DFT results

Compound	Symmetry	Case	Functional	Remark	Result	experimental value
trigonal MgPb<sub>5</sub>Se<sub>2</sub>Te<sub>4</sub>	No. 156	-	HSE06	-	theoretical band gap E<sub>g</sub> 1.16 eV	-
orthorhombic ordered Sr<sub>2</sub>InZn<sub>3</sub>Sn<sub>1.5</sub>Ge<sub>2.5</sub>	No. 42	-	HISS	-	theoretical band gap E<sub>g</sub> 0.00 eV	-
As	P42/mnm	-	rev-vdW-DF2	-	theoretical density 5.981 g cm⁻³	As (trigonal, R-3m): density 5.7 g/cm³ (native mineral)
hexagonal diamond Si	-	-	HSE06	-	theoretical band gap E<sub>g</sub> 1.09 eV	band gap 1.2 eV (4-layer polytype, optical transmission)
TiZnSn	P63/mmc	-	LDA (VWN)	-	density of electronic states g(E) within roughly 0.2 eV on either side of the Fermi level 1.016 states/eV per atom; spin polarization ratio near the Fermi energy 10.63 %; maximum local spin moment 0.510 μ_B	-
tetragonal MoRu<sub>8</sub>	No. 139	-	MACE-MPA-0 (machine-learned potential)	-	K<sub>0</sub> 318 GPa	-
Ir3Rh3Pt2Al8	Fmm2	Fmm2 order with 71% unlike pairs	r²SCAN+SOC	-	density of electronic states g(E) within roughly 0.4 eV on either side of the Fermi level 0.263 states/eV per atom	-
tetragonal NbPbAs	No. 129	-	r²SCAN	-	volume per atom 21.4 A^3/atom	-
cubic CsNiF<sub>3</sub>	No. 221	-	GGA-PBEsol	not the ground state	K<sub>0</sub> 81 GPa	-
trigonal ordered TaWS<sub>3.5</sub>Te<sub>0.5</sub>	No. 156	-	r²SCAN+D3(BJ)	-	formation enthalpy -0.95 eV per atom	-
tetragonal LaCuOS	No. 129	-	PET-OMat-S (machine-learned potential)	-	volume per atom 17.0 A^3/atom	volume 17.00 Å³/atom (diffraction)
tetragonal Sr<sub>3</sub>V<sub>2</sub>Se<sub>7</sub>	No. 139	-	PBEsol+SOC	-	total magnetic moment per atom 0.19 μB per atom	-
rhombohedral LaNbP<sub>2</sub>	No. 166	-	GGA-PBEsol	-	theoretical band gap E<sub>g</sub> 0.00 eV	-
triclinic ordered KSn<sub>2</sub>Se<sub>0.5</sub>S<sub>3.5</sub>	No. 1	+3% biaxial strain in the (010) plane	PET-OMAD-S (machine-learned potential)	-	strain energy per atom 6.014 meV atom⁻¹; mean in-plane stress σ<sub>∥</sub> (positive = tensile) 0.955 GPa	-
orthorhombic CaIrGaSn	No. 36	-	OFR2	-	density of electronic states g(E) within roughly 0.2 eV on either side of the Fermi level 0.469 states/eV per atom	-
tetragonal Ba<sub>2</sub>Cu<sub>3</sub>Se<sub>2</sub>Te<sub>2</sub>	No. 139	-	HSE06	-	theoretical band gap E<sub>g</sub> 0.00 eV	-
wolframite-type NiMoO<sub>4</sub>	-	+1.6% uniaxial strain along [010], other dimensions held	r²SCAN	-	maximum local spin moment 1.648 μ_B; strain energy per atom 1.820 meV atom⁻¹; stress along the uniaxial loading direction (positive for tension) 3.854 GPa	unstrained NiMoO4 (C2/m): ordered moment 1.62 μB (for Ni, 1.5 K, neutron powder diffraction)
BiNbO4	P2/c	-	HSE06	-	theoretical minimum vertical band gap 3.336 eV	BiNbO4 (P-1): optical gap 3.36 eV (at an unstated temperature, by diffuse reflectance, on a polycrystal)
monoclinic Co<sub>2</sub>PtFe<sub>8</sub>	No. 12	-	EAM (force field)	-	Hill shear modulus 82.16 GPa; Young's modulus E in the Hill approximation 217.1 GPa; Hill-averaged Poisson ratio 0.321; polycrystalline longitudinal sound velocity 5.588 km s⁻¹; v<sub>t</sub> (polycrystal) 2.869 km s⁻¹; elastic-constant Debye temperature T<sub>D</sub> 424.0 K	-
orthorhombic C<sub>8</sub>H<sub>6</sub>I<sub>2</sub>N<sub>2</sub>	No. 29	-	DD-r²SCANH	-	theoretical band gap E<sub>g</sub> 4.47 eV	-
Cu4CdAl	C2/m	-	GGA-PBEsol	-	average of the 12 shortest interatomic distances from the Cd site 2.726 Å	-
cubic RuSi	No. 225	-	r²SCAN	-	volume per atom 14.3 A^3/atom	-
tetragonal TaNbSe	No. 107	-	LDA	-	density of electronic states g(E) within roughly 0.4 eV on either side of the Fermi level 0.613 states/eV per atom	-
rhombohedral MnFe<sub>3</sub>	No. 166	-	LAK	-	total magnetic moment per atom 2.74 μB per atom	-